Computed values

Q: What does SevenNet-0 (machine-learned potential) give for NaLi2AgI4 [I-42m]?
A: The formation energy is -1.11 eV/atom.

Task: estimate the PET-MAD-S 1.6+D3(BJ) (machine-learned potential) result for α-PbO2-type GeO2 (+0.75% isotropic strain within the (001) plane).
Answer: E_strained − E_unstrained 1.431 meV atom⁻¹ and average in-plane stress (tensile positive) 3.355 GPa

Q: What does r²SCAN+SOC give for CaScCu2Si2 [P-3m1]?
A: The electronic density of states near the Fermi level (within about 0.2 eV) is 0.395 states/eV per atom.

Q: What does r²SCAN+rVV10 give for Pt2B [I4/mcm] (on the lattice of Co2B)?
A: The electronic density of states near the Fermi level (within about 0.4 eV) is 0.296 states/eV per atom.

Q: What does DFT-PBEsol give for AlPbP [P3m1]?
A: The average volume per atom is 25.3 Å³/atom.

Q: What does DFT-HSE06 give for KRbNaBiF6 [F-43m]?
A: The formation energy is -2.68 eV/atom.

Task: estimate the mBEEF result for Au3Cu [Pm-3m] (+1% biaxial strain in the (110) plane).
Answer: E_strained − E_unstrained 0.676 meV atom⁻¹ and average in-plane stress (tensile positive) 1.709 GPa

Q: What does DFT-PBEsol give for RbLiZnTe2 [P3m1]?
A: The compression modulus is 26 GPa.

Task: estimate the rigid-ion Morse (force field) result for MgSc2O4 [Fd-3m].
Answer: average volume per atom 12.0 Å³/atom

Q: What does rVV10 give for HgC2N2S2 [P-1] (on the lattice of MnC2N2S2)?
A: The max. Γ phonon freq. (computed cell) is 2121 1/cm.

Q: What does DFT-r2SCAN give for Pd3Al2GaO6 [C2/m]?
A: The formation energy is -1.96 eV/atom.

Task: estimate the DFT-r2SCAN result for Na2PdH6 [Fm-3m] (+2% axial strain in the [001] direction).
Answer: average volume per atom 10.8 Å³/atom

Task: estimate the rVV10 result for InAlSSe [Pm].
Answer: average volume per atom 26.4 Å³/atom

Task: estimate the DFT-PBEsol result for Au2NiGa [P4/mmm].
Answer: lowest ω_opt(Γ) (< 0 if imaginary) 58.54 1/cm

Q: What does HSE06+BSE give for wurtzite SiC (shear strain of +1.5% between the [1-100] and [0001] directions)?
A: The 589 nm refractive index with excitonic contributions included is 2.697.
Experimentally, unstrained SiC (2H, P63mc) has a refractive index of 2.6686 (at 500 nm).

Task: estimate the r²SCAN+rVV10 result for SrAu2GeSn [Imm2].
Answer: computed E_gap 0.00 eV

Q: What does DFT-PBEsol give for MoRu2Co [P4/mmm]?
A: The compression modulus is 313 GPa.

Task: estimate the PET-OMat-S (machine-learned potential) result for NbCo4Al [F-43m].
Answer: average volume per atom 12.2 Å³/atom

Task: estimate the DFT-r2SCAN result for ScTiNi2 [P4/mmm].
Answer: electronic density of states near the Fermi level (within about 0.2 eV) 0.858 states/eV per atom, Fermi velocity averaged over the Fermi surface 3.596 10⁵ m/s, isotropically averaged Drude plasma energy 5.089 eV, Drude plasma frequency for light polarized in the basal plane 5.634 eV, c-axis Drude plasma frequency 3.772 eV and mean ρ_0 × λ over crystal directions 8.030 10⁻¹⁶ Ω m²

Task: estimate the r²SCAN+rVV10 result for rock-salt PbSe [Fm-3m] (+4.5% shear strain between [110] and [001]) (remark: without LO-TO splitting).
Answer: highest phonon wavenumber at q = 0 (without LO–TO splitting) 53 1/cm
When unstrained PbSe (Fm-3m) is measured, the zone-centre TO phonon is 5.4 meV (far-infrared reflection).

Q: What does HSE03 give for RbCeS2 [R-3m]?
A: The average volume per atom is 30.2 Å³/atom.
When RbCeS2 (R-3m) is measured, the volume is 29.77 Å³/atom (293 K, diffraction).

Q: What does DFT-PBEsol give for InAl3PSb3 [R3m] (-1% axial strain in the [11-20] direction)?
A: The computed lowest direct bandgap is 0.249 eV.

Task: estimate the AM05 result for ordered Mg0.5Zn0.5S [R3m].
Answer: average volume per atom 21.0 Å³/atom

Task: estimate the DFT-PBEsol result for GaAl2P2Sb [I-4m2] (+2% isotropic strain within the (001) plane) (remark: without LO-TO splitting).
Answer: highest phonon wavenumber at q = 0 (without LO–TO splitting) 398 1/cm